{"formula": "WMo3Se2Te6", "sg": "P-6m2", "xc": "rev-vdW-DF2", "hole mass (harmonic mean over directions) [m_e]": 1.470, "shear modulus (Hill average) [GPa]": 32.08, "Young's modulus (Hill average) [GPa]": 76.76, "elastic constant C11 [GPa]": 139.3, "elastic constant C12 [GPa]": 31.22}
{"formula": "In2AlSb2As", "sg": "#44", "case": "lattice fixed to that of In2GaSb2As", "xc": "hybrid DFT (HSE06)", "theoretical smallest direct gap [eV]": 0.736}
{"formula": "MoW", "sg": "#123", "xc": "DFT (PBE)", "remark": "doubtful", "density of states within about 0.2 eV of the Fermi level [states/eV per atom]": 0.905}
{"formula": "orthorhombic germanium(II) sulfide", "sg": "#62", "case": "[001] axis strained by +2%, remaining dimensions unchanged", "xc": "DFT (LDA)", "hole mass (harmonic mean over directions) [m_e]": 0.364, "measured": "unstrained GeS (orthorhombic layered, Pnma): hole mass 1.59 m_e (along b, 77 K, ARPES)"}
{"formula": "Pt2Ni2GeSi3", "sg": "#6", "case": "(001)-plane biaxial strain: +1.6%", "xc": "PW91", "density of states within about 0.2 eV of the Fermi level [states/eV per atom]": 0.294}
{"formula": "CdIn2S4", "sg": "Aem2", "xc": "DFT (PBEsol)", "theoretical band gap [eV]": 1.1, "measured": "CdIn2S4 (spinel, Fd-3m): band gap 2.3 eV"}
{"formula": "Mg2CdHgTe4", "sg": "#8", "case": "(001)-plane biaxial strain: -0.75%", "xc": "HSE06@PBE", "theoretical band gap [eV]": 1.8}
{"formula": "PdCoNi", "sg": "#187", "xc": "EAM (force field)", "bulk modulus [GPa]": 154}
{"formula": "PbZnS2", "sg": "#187", "xc": "DFT (PBEsol)", "remark": "doubtful: it includes the strain energy of another functional's geometry", "formation energy [eV per atom]": -0.4}
{"formula": "La2PdCuSb4", "sg": "#115", "xc": "DFT (PBEsol)", "volume [Å³ per atom]": 24}
{"formula": "manganese diiodide", "case": "two-dimensional structure, lattice fixed to that of MgI2", "xc": "hybrid DFT (HSE06)", "net magnetic moment [μB per atom]": 1.7}
{"formula": "Hf5CuSn3", "sg": "#193", "xc": "vdW-DF-cx", "density of states within about 0.4 eV of the Fermi level [states/eV per atom]": 0.706}
{"formula": "Pb6S5Se", "sg": "#164", "case": "(0001)-plane biaxial strain: +2.4%", "xc": "DFT (PBE)", "energy relative to the unstrained cell [meV/atom]": 7.362, "mean in-plane stress, positive in tension [GPa]": 1.765}
{"formula": "germanium(II) iodide", "case": "two-dimensional structure", "xc": "revPBE", "theoretical smallest direct gap [eV]": 2.587}
{"formula": "cubic trihafnium tetranitride", "sg": "#220", "xc": "DFT (r2SCAN)", "volume [Å³ per atom]": 11, "measured": "volume 10.75 Å³/atom (diffraction)"}
{"formula": "ZrTiSi4", "sg": "#22", "case": "+1.6% biaxial (010) strain at constant perpendicular cell length", "xc": "DFT (r2SCAN)", "density of states within about 0.2 eV of the Fermi level [states/eV per atom]": 0.339, "energy relative to the unstrained cell [meV/atom]": 9.808, "mean in-plane stress, positive in tension [GPa]": 6.258}
{"formula": "γ-trigermanium tetranitride", "sg": "#227", "xc": "HSE06@PBE", "theoretical band gap [eV]": 3.4}
{"formula": "IrCoNi2Si4", "sg": "#6", "case": "+2.4% biaxial (001) strain at constant perpendicular cell length", "xc": "DFT (PBEsol)", "mean distance to the nearest neighbour [Å]": 2.322, "shortest distance from Co to its first shell of neighbours [Å]": 2.325, "longest distance from Co to its first shell of neighbours [Å]": 2.800}
{"formula": "ZrHf2NbN4", "sg": "Cmmm", "case": "-2.4% uniaxial strain along [010]", "xc": "DFT (PBEsol)", "volume [Å³ per atom]": 11}
{"formula": "B2 LuMg", "xc": "PET-MAD-S 1.6 (machine-learned potential)", "bulk modulus [GPa]": 45}
{"formula": "Ba2Pt5Pd5", "sg": "#65", "case": "(001)-plane biaxial strain: -1.5%", "xc": "PET-OMat-S (machine-learned potential)", "energy relative to the unstrained cell [meV/atom]": 5.126, "mean in-plane stress, positive in tension [GPa]": -2.838}
{"formula": "aluminium thiophosphate", "sg": "#23", "case": "(001)-plane biaxial strain: +1.6%", "xc": "GLLB-SC", "theoretical smallest direct gap [eV]": 4.561}
{"formula": "Ga3Sb2As", "sg": "Imm2", "xc": "PET-MAD-S 1.6 (machine-learned potential)", "bulk modulus [GPa]": 53}
{"formula": "AuCNS", "sg": "P63mc", "xc": "DFT (PBEsol)", "remark": "doubtful", "mean electronic relative permittivity": 5.366, "long-wavelength refractive index (mean over directions)": 2.316}